Simulation summary

compound; space group; system; method; remark; V/N [Å³ per atom]; experiment
low cristobalite (silicon(IV) oxide); -; -; DFT-PBEsol; -; 14.9; volume 14.11 Å³/atom (10 K, diffraction)
magnesium tin nitride; P3m1; -; DFT-PBEsol; -; 14.1; -
palladium ditelluride; Pa-3; -; PW91; -; 25.3; PdTe2 (P-3m1): volume 23.90 Å³/atom (113 K, diffraction)
ZrOSe; F-43m; -; DFT-r2SCAN; -; 17.7; -
TiZrSe4; P-4m2; -; DFT-PBE; -; 23.4; TiZrSe4 (P2/m): volume 23.13 Å³/atom (diffraction)
Sr3Ir2O7; Ccce; -; DFT-r2SCAN; -; 13.2; -
Sc5N4P; I4/m; +1.5% biaxial strain in the (001) plane; PET-MAD-S 1.6 (machine-learned potential); -; 13.1; -
wurtzite cadmium monosulfide; P6_3mc; -; MACE-MPA-0 (machine-learned potential); -; 26.3; volume 25.12 Å³/atom (diffraction)
Ge5Si3; P3m1; -; DFT-PBE; -; 22.4; -
Sn2OF2; C2/m; -1.6% biaxial strain in the (100) plane; rev-vdW-DF2; -; 18.3; unstrained Sn2OF2 (C2/m): volume 18.87 Å³/atom (diffraction)
Ni3Pd; Pmm2; -; DFT (LDA); -; 11.3; -
La2NiO4; I4/mmm; -; PET-OMat-S (machine-learned potential); -; 14.7; volume 13.52 Å³/atom (diffraction)
zinc-blende tin monocarbide; -; -; SevenNet-l3i5 (machine-learned potential); -; 16.5; -
ZnSiN2; P3m1; -1.2% biaxial strain in the (0001) plane; PET-OMat-S (machine-learned potential); -; 10.6; -
AlTlMg2Cl8; Cmmm; at 1 GPa; PET-OMat-S (machine-learned potential); doubtful: it relaxed to a cell whose proportions differ from the given one's by over 8%; 26.9; -
SrIn2SbP; P63mc; -; PET-MAD-S 1.6 (machine-learned potential); -; 30.2; -
SnGe3; P63mc; -1.5% uniaxial strain along [0001]; DFT (LDA); -; 25.1; -
Ta2HfC3; P-3m1; -; DFT-r2SCAN; -; 11.5; -
MgCd3Se3Te; P3m1; -; PBEsol+D3(BJ); -; 28.2; -
Y4P2Te3; P-6m2; -; MACE-MPA-0 (machine-learned potential); -; 30.8; -
rubidium hydroxide; P2_1/m; +1.5% biaxial strain in the (010) plane; DFT (LDA); -; 15.2; -
Al2SeS; R3m; -; PBE+D3(BJ); -; 22.9; -
IrCu2; I4/mmm; -; DFT-PBE; -; 13.0; -
HfTi3O8; P2; -2% uniaxial strain along [001]; GFN1-xTB (tight binding); -; 9.6; -
Na3SbSeS3; R3m; -2.25% biaxial strain in the (0001) plane; DFT-PBE; -; 24.2; -
SiSn; Cm; -; GFN1-xTB (tight binding); -; 27.0; -
SrAg2ZrTe4; Cmm2; -; SevenNet-l3i5 (machine-learned potential); -; 33.4; -
Ga3AlP4; P3m1; -; DFT-PBEsol; -; 20.2; -
Sc2YInN4; Pmm2; -; DFT-PBE; -; 12.8; -
copper antimony disulphide; Pnma; +1% uniaxial strain along [001]; PET-OMat-S (machine-learned potential); -; 21.3; unstrained CuSbS2 (Pnma): volume 20.70 Å³/atom (diffraction)
Au3Cu2Ag3; P-4m2; -; EAM (force field); -; 15.7; -
Zr4CN3; Cmmm; -; DFT (LDA); -; 11.8; -